tetragonal zinc tantalate (P4_2/mnm, tetragonal) / r2SCAN+D3(BJ)-ATM / mean high-frequency relative permittivity 5.096 / n_avg (long-wavelength limit, mean over directions) 2.257
cubic ordered BaZr0.5Ti0.5O3 (Fm-3m, cubic) / PBEsol / mean high-frequency relative permittivity 5.685 / n_avg (long-wavelength limit, mean over directions) 2.384 / double refraction (n_e − n_o) 0.000
half-Heusler ZrPdGe (F-43m, cubic) / LDA (remark: doubtful) / mean high-frequency relative permittivity 19.58 / n_avg (long-wavelength limit, mean over directions) 4.424
cubic ordered Ba0.5Sr0.5TiO3 (Fm-3m, cubic) / PBEsol / mean high-frequency relative permittivity 6.561 / n_avg (long-wavelength limit, mean over directions) 2.561 / double refraction (n_e − n_o) 0.000 [experiment: Ba0.5Sr0.5TiO3 (alloy, Pm-3m): electronic permittivity 5.37 (298 K, square of refractive index, film deposited at 0% OMR, refractive index squared), refractive index 1.97 (film, at 800 nm)]
trigonal BaSr5N3H3 (P31m, trigonal) / PBEsol / mean high-frequency relative permittivity 6.527 / n_avg (long-wavelength limit, mean over directions) 2.555
CaInGaF6 (P312) / AM05 / mean high-frequency relative permittivity 2.487 / n_avg (long-wavelength limit, mean over directions) 1.577
wolframite-type magnesium molybdate / LDA / mean high-frequency relative permittivity 4.819 / n_avg (long-wavelength limit, mean over directions) 2.195 [experiment: MgMoO4 (C2/m): refractive index 1.83 (powder, at 589 nm, middle principal value, grain immersion in white light)]
Mg2GeO4 (R-3) / r2SCAN / mean high-frequency relative permittivity 2.655 / n_avg (long-wavelength limit, mean over directions) 1.630 / double refraction (n_e − n_o) 0.018 [experiment: Mg2GeO4 (Fd-3m): refractive index 1.769 (powder, at 589 nm, grain immersion in white light)]
monoclinic BeZnCd2SeTe3 (Cm, monoclinic) / PBEsol (remark: doubtful) / mean high-frequency relative permittivity 8.299 / n_avg (long-wavelength limit, mean over directions) 2.881
InAl4PSb4 (I-4) / PBEsol (remark: doubtful) / mean high-frequency relative permittivity 12.42 / n_avg (long-wavelength limit, mean over directions) 3.525
orthorhombic ordered In0.2Al0.8As0.6Sb0.4 (Imm2, orthorhombic) / PBEsol (remark: doubtful) / mean high-frequency relative permittivity 11.90 / n_avg (long-wavelength limit, mean over directions) 3.450
monoclinic AuAlSeS (Cm, monoclinic) / PBEsol / mean high-frequency relative permittivity 8.437 / n_avg (long-wavelength limit, mean over directions) 2.905